Simulation summary

NaSbSe₃ (C2/m, No. 12)
functional: PET-OMat-S (machine-learned potential)
lowest q = 0 optical phonon frequency ν_opt (minus sign if imaginary): 10.34 cm⁻¹

LaCu₂GeSi (I4mm, No. 107)
functional: LDA
E_form: -0.59 eV per atom

Sc₅FeSe₆ (P-31m, No. 162)
functional: PBEsol
remark: not the ground state
E_form: -1.43 eV per atom

GeN₃Cl (P2₁/m, No. 11)
functional: PBEsol
G_VRH: 6.82 GPa
VRH Young's modulus: 16.13 GPa
Poisson's ratio ν_H in the Hill approximation: 0.182
polycrystalline longitudinal elastic wave velocity v_l: 2.429 km s⁻¹
aggregate shear-wave velocity V_S: 1.515 km s⁻¹

V3Mo5 (P4/mmm), -1.5% biaxial strain in the (001) plane
functional: LDA
density of states within about 0.2 eV of the Fermi energy: 0.569 states/eV per atom

Na7LiTe4 (P-43m)
functional: PBEsol
polycrystalline longitudinal elastic wave velocity v_l: 3.437 km s⁻¹
aggregate shear-wave velocity V_S: 1.928 km s⁻¹
Debye temperature derived from elastic moduli: 204.0 K

MoSi2-type Ti₂Zn
functional: r²SCAN
basal-plane resistivity scaling figure of merit (ρ_0λ): 10.02 10⁻¹⁶ Ω m²
out-of-plane (c-axis) ρλ product: 13.85 10⁻¹⁶ Ω m²

CaMn₂As₂ (P-3m1, No. 164)
functional: PBEsol
remark: not the ground state
lowest q = 0 optical phonon frequency ν_opt (minus sign if imaginary): 103.2 cm⁻¹

Ba2SrIn2 (P-3m1)
functional: r²SCAN
out-of-plane (c-axis) ρλ product: 65.74 10⁻¹⁶ Ω m²

fluorite-type CoSi₂
functional: HISS
lowest q = 0 optical phonon frequency ν_opt (minus sign if imaginary): 346.6 cm⁻¹

InAlSb₂ (P-4m2, No. 115)
functional: r²SCAN
unit-cell parameter a: 4.499 angstrom
lattice parameter c: 6.369 angstrom
ρ: 4.964 g cm⁻³
average nearest-neighbor distance ⟨d_NN⟩: 2.727 angstrom
shortest Al–neighbor distance in the first coordination shell: 2.696 angstrom
longest Al–X distance (X = first-shell neighbor): 2.696 angstrom

N (C2/c, No. 15), pressurized to 6 GPa
functional: HSE06+D3(BJ)
calculated direct band gap: 9.033 eV
lab value: N2 (Pa-3): optical gap = 8.5 eV (film, 6 K, VUV absorption)

Ba₂MnO₃ (Immm, No. 71)
functional: PBEsol
calculated band gap: 0.00 eV

RuPt₄ (R-3m, No. 166)
functional: PBEsol
mean atomic volume: 14.7 Å3/atom

YRu2GeAs (I4mm)
functional: PBEsol
density of states within about 0.2 eV of the Fermi energy: 0.362 states/eV per atom
G_VRH: 76.89 GPa
VRH Young's modulus: 198.1 GPa
elastic constant C11: 261.3 GPa
elastic constant C12: 117.3 GPa
elastic constant C13: 100.2 GPa

In₃BP₄ (Amm2, No. 38)
functional: PET-MAD-S 1.6 (machine-learned potential)
E_form: -0.11 eV per atom